DFT results

When WMoN2 (space group Pmm2) (+1% uniaxial strain along [100]) is calculated with r2SCAN, the lattice parameter along the a axis is 2.888 Å, the b is 2.865 Å, the lattice parameter c is 4.955 Å, the D_calc is 12.47 g/cm3, the nearest-neighbor distance averaged over all atoms is 2.172 Å and the minimum first-shell distance around N is 2.150 Å.
When ZrSnHf2Si2O12 (space group C2, No. 5) (under uniaxial strain of -2% in the [010] direction) is calculated with LDA, the largest Sn–ligand distance in the first coordination shell is 1.917 Å and the mean transverse strain ε_trans is 0.909 %.
When InGaAl2O6 (space group R3) (-2.4% uniaxial strain along [0001]) is calculated with PBEsol (remark: doubtful), the harmonic average of the effective mass of holes over crystal directions is 1.657 m₀.
When MoSeS (space group P-3m1) (-1.6% biaxial strain in the (0001) plane) is calculated with rev-vdW-DF2, the average volume per atom is 19 Å³ per atom.
When ZrGeO4 (space group R-3m, No. 166) is calculated with SCAN (remark: doubtful: it includes the strain energy of another functional's geometry), the formation energy per atom is -2.6 eV per atom.
When Fe5Co4Pd (space group P4/mmm, No. 123) is calculated with r2SCAN, the magnetic moment is 2.3 μB/atom.
When Na2ZnBr4 (space group Pnma, No. 62) (-2.25% (001) biaxial strain) is calculated with HSE06@PBE, the computed energy band gap is 5.0 eV.
We ran PBE+D3(BJ) on SnSSe (space group P3m1, No. 156) (same cell size and shape as ZrSSe) and found that its computed energy band gap is 0.7 eV. In experiments on SnSSe (alloy, P-3m1), the band gap is 1.59 eV (nanostructure, diffuse reflectance).